Calculated properties

With DFT-HSE06, we obtain for Ag2GaAlTe4 (I-4, no. 82) a theoretical bandgap of 1.6 eV. With DFT-PBEsol, we obtain for a (11-20) slab of NbV3Cr4Al4 (P-3m1, no. 164) a surface energy γ of 2.4 J/m^2. In the lab, ScAlO3 (Pnma) shows a volume of 9.30 Å³/atom (293 K, diffraction). Calculations on ScAlO3 (R-3, no. 148) with DFT-r2SCAN yield a cell volume per atom of 10 Å^3/atom. With r2SCAN+rVV10, we obtain for ScAsSe3 (Pnma, no. 62) (spin-restricted) a formation enthalpy of -1.0 eV/atom. With DFT-r2SCAN, we obtain for CaAuAlO4 (P212121, no. 19) a density ρ of 6.00 g/cm3 and a cohesive energy Ec of 5.10 eV/atom. With r2SCAN+U, we obtain for NiScO2 (R-3m) a modulus of rigidity of 47 GPa and a Young's modulus of 127 GPa. Calculations on CuNiCoFeO4 (P21/m, no. 11) with r2SCAN+U yield a cell volume per atom of 10 Å^3/atom. Calculations on Cs2AuBi (Cmcm) with DFT-r2SCAN yield a theoretical bandgap of 1.1 eV. Calculations on Nb3MnC (Cmcm, no. 63) with DFT-PBEsol yield a formation enthalpy of -0.3 eV/atom. Calculations on K3RuO3 (P42/mnm) with DFT-r2SCAN yield a cell volume per atom of 18 Å^3/atom. Calculations on the (10-12) surface of FePtGa (P63/mmc) with DFT-r2SCAN yield a work function Φ of 4.7 eV. With DFT-r2SCAN, we obtain for HfWO4 (Pmn21, no. 31) a magnetization M of 0.0 Bohr magnetons per atom. Calculations on YHfPt6 (R-3m, no. 166) with DFT-r2SCAN yield a theoretical bandgap of 0.0 eV. Calculations on MgIrAs2Se6 (P21, no. 4) with r2SCAN+rVV10 yield a theoretical bandgap of 0.9 eV. Calculations on Ni6CuGa (P4/mmm, no. 123) with DFT-r2SCAN yield a modulus of rigidity of 80 GPa and a Young's modulus of 213 GPa. Calculations on Mn2WO5 (P-1, no. 2) with r2SCAN+U yield a formation enthalpy of -2.2 eV/atom. Calculations on Ce2YPaO8 (I-4m2) with DFT-r2SCAN yield a magnetization M of 0.0 Bohr magnetons per atom. Calculations on VWSi2 (P21/m, no. 11) with DFT-r2SCAN yield a magnetization M of 0.0 Bohr magnetons per atom. With DFT-r2SCAN, we obtain for GeV2S4 (P21/m) a density ρ of 3.60 g/cm3 and a cohesive energy Ec of 4.39 eV/atom. Calculations on AlOF (Pmn21, no. 31) with DFT-r2SCAN yield a modulus of rigidity of 68 GPa and a Young's modulus of 178 GPa. With DFT-r2SCAN, we obtain for a (114) slab of Mn4Rh2IrGa (I-4m2, no. 119) a work function Φ of 4.7 eV. Experimentally, Sb2O4 (phase not stated) has a formation enthalpy of -907.5 kJ/mol (298 K). Experimentally, SbO2 (Pna21) has a volume of 12.90 Å³/atom (diffraction). Calculations on SbO2 (Cc) with a learned potential, on a structure that the potential relaxed and DFT didn't yield a MLIP-relaxed volume (no DFT relaxation) of 17.27 Å^3/atom, a ΔEf with both energy and relaxation from an ML potential instead of DFT of -1.380 eV/atom and a ΔE_MLIP vs. competing phases (MLIP-relaxed, not DFT-relaxed) of 220 meV per atom. Calculations on In3Ti2N5 (P3) with DFT-r2SCAN yield a formation enthalpy of -0.8 eV/atom. With DFT-r2SCAN, we obtain for Fe6BeSi (P-6m2, no. 187) a formation enthalpy of -0.1 eV/atom.